DFT results

compound  space group  system  functional  bulk modulus B [GPa]  measured
LiTiC2O6  R32  -  PET-OMat-S (machine-learned potential)  66  -
TiLuO₂S  P4/mmm, No. 123  -  MACE-MPA-0 (machine-learned potential)  130  -
normal spinel Zn2SnO4  Fd-3m  -  MACE-MPA-0 (machine-learned potential)  153  bulk modulus = 150 GPa (inverse cubic spinel, 300 K, high-pressure synchrotron powder XRD)
GaInP₂  P-4m2, No. 115  lattice fixed to that of InGaAs₂  PET-MAD-S 1.6+D3(BJ) (machine-learned potential)  46  -
AgNaS  Pnma, No. 62  -  SevenNet-0 (machine-learned potential)  22  -
GeSi₅  Imm2, No. 44  -  PBEsol  90  -
In₄TeSe₂S  P3m1, No. 156  -  LDA  30  -
IrCu2  I4/mmm  -  MACE-MPA-0 (machine-learned potential)  173  -